Q: What does PBE+D3(BJ) give for GeSi3O8 in C2/m?
A: The directionally averaged hole effective mass (harmonic mean) is 1.265 m_0.

Q: What does r2SCAN meta-GGA give for Zr3SiO8 in P-43m (ε_[110] = +1.2%, uniaxial) (remark: doubtful)?
A: The directionally averaged hole effective mass (harmonic mean) is 2.954 m_0.

Q: What does DFT (PBEsol) give for SnGeSi2O8 in P3 (at 8 GPa) (remark: doubtful)?
A: The directionally averaged hole effective mass (harmonic mean) is 1.026 m_0.

Task: estimate the DFT (PBEsol) result for Mg4CaBaP4 in P2/m ((100) biaxial strain, ε∥ = +3%, ε⊥ = 0).
Answer: directionally averaged hole effective mass (harmonic mean) 0.323 m_0, elastic strain energy 17.24 meV per atom and average in-plane stress (tensile positive) 3.804 GPa

Q: What does DFT (PBEsol) give for double perovskite BiCuCs2Cl6 in Fm-3m (at 2 GPa)?
A: The directionally averaged hole effective mass (harmonic mean) is 0.410 m_0.

Q: What does DFT (PBE) give for CsRbLi4Cl6 in C2/m (+1% biaxial strain in the (001) plane, other dimensions held)?
A: The directionally averaged hole effective mass (harmonic mean) is 1.311 m_0, the elastic strain energy is 0.613 meV per atom and the average in-plane stress (tensile positive) is 0.513 GPa.

Task: estimate the SCAN result for Sr2TiSnO6 in P4/mmm (remark: doubtful).
Answer: directionally averaged hole effective mass (harmonic mean) 1.138 m_0

Task: estimate the MS2 result for M'-YTaO4 in P2/c (at 15 GPa).
Answer: directionally averaged hole effective mass (harmonic mean) 1.842 m_0

Q: What does DFT (PBE) give for AlGa2ScO6 in R3?
A: The directionally averaged hole effective mass (harmonic mean) is 2.203 m_0.

Task: estimate the DFT (PBE) result for Al2LuScO6 in P-3m1.
Answer: directionally averaged hole effective mass (harmonic mean) 1.127 m_0

Q: What does r2SCAN+D3(BJ) give for Bi2Ag3SbS6 in P-3m1?
A: The directionally averaged hole effective mass (harmonic mean) is 0.287 m_0.

Q: What does rSCAN give for SnSi4C5 in P3m1 (ε_[11-20] = +3%, uniaxial)?
A: The directionally averaged hole effective mass (harmonic mean) is 0.594 m_0.

Q: What does DFT (PBEsol) give for HfTi3O8 in Pm (+2% biaxial strain in the (001) plane, other dimensions held)?
A: The directionally averaged hole effective mass (harmonic mean) is 2.304 m_0, the elastic strain energy is 6.803 meV per atom and the average in-plane stress (tensile positive) is 3.845 GPa.

Task: estimate the SCAN result for HfGeTi2O8 in Pmm2.
Answer: directionally averaged hole effective mass (harmonic mean) 2.131 m_0

Task: estimate the TPSS result for PbTiSrBaO6 in Pmm2 (remark: doubtful).
Answer: directionally averaged hole effective mass (harmonic mean) 1.195 m_0

Q: What does PBE+D3 give for Zn2SSe in R3m (at 1 GPa)?
A: The directionally averaged hole effective mass (harmonic mean) is 0.295 m_0.

Task: estimate the r2SCAN+D3(BJ) result for GaInN2 in Cm (ε_[001] = -1.5%, uniaxial).
Answer: directionally averaged hole effective mass (harmonic mean) 0.266 m_0

Task: estimate the DFT (PBEsol) result for In7P5As2 in C2 (C2 ordering, 48% unlike pairs) (remark: doubtful: the gap is so narrow that the bands may be inverted).
Answer: directionally averaged hole effective mass (harmonic mean) 0.063 m_0

Q: What does DFT (PBE) give for Y2HfSiO7 in Cm (remark: doubtful)?
A: The directionally averaged hole effective mass (harmonic mean) is 1.753 m_0.

Task: estimate the PW91 result for BiAu2AsO8 in C2.
Answer: directionally averaged hole effective mass (harmonic mean) 4.540 m_0

Q: What does DFT (PBE) give for Sc2InGaO6 in R3 (-1% uniaxial strain along [0001]) (remark: doubtful)?
A: The directionally averaged hole effective mass (harmonic mean) is 1.458 m_0.

Task: estimate the r2SCAN meta-GGA result for TiAl2SrO6 in R32.
Answer: directionally averaged hole effective mass (harmonic mean) 1.338 m_0

Task: estimate the PBE+U result for Ba2SrTi3O9 in Cmmm (remark: doubtful).
Answer: directionally averaged hole effective mass (harmonic mean) 1.116 m_0

Q: What does RPBE give for cubic barium zirconate in Pm-3m (remark: doubtful)?
A: The directionally averaged hole effective mass (harmonic mean) is 1.313 m_0.

Q: What does DFT-LDA give for PbRbCsCl6 in F-43m (remark: doubtful)?
A: The directionally averaged hole effective mass (harmonic mean) is 1.235 m_0.

Q: What does DFT (PBEsol) give for VTaK2O6 in Amm2 (remark: doubtful)?
A: The directionally averaged hole effective mass (harmonic mean) is 1.641 m_0.

Q: What does PBE+U give for SnTiBa2O6 in P4/mmm (at 16 GPa)?
A: The directionally averaged hole effective mass (harmonic mean) is 1.028 m_0.

Q: What does PBE+D3 give for cubic perovskite rubidium zinc fluoride ((110) biaxial strain, ε∥ = +2%, ε⊥ = 0) (remark: doubtful)?
A: The directionally averaged hole effective mass (harmonic mean) is 1.232 m_0.

Task: estimate the PBE+D3(BJ) result for 3R-tungsten disulfide in R3m ((0001) in-plane biaxial strain of -3.6%).
Answer: directionally averaged hole effective mass (harmonic mean) 0.814 m_0, elastic strain energy 46.32 meV per atom and average in-plane stress (tensile positive) -12.45 GPa
Experimentally, WS2 (single layer, P63/mmc) has a hole mass of 0.4 m_e (monolayer, film, 110 K, ARPES).

Task: estimate the DFT (PBEsol) result for ZnHgSiSe2S2 in P-4 ((110) in-plane biaxial strain of -3%) (remark: doubtful).
Answer: directionally averaged hole effective mass (harmonic mean) 0.559 m_0

Task: estimate the DFT (PBE) result for GaAl2P3 in P3m1.
Answer: directionally averaged hole effective mass (harmonic mean) 0.281 m_0

Task: estimate the vdW-DF-cx result for Al3B5N8 in Pmm2 (at 3 GPa).
Answer: directionally averaged hole effective mass (harmonic mean) 1.387 m_0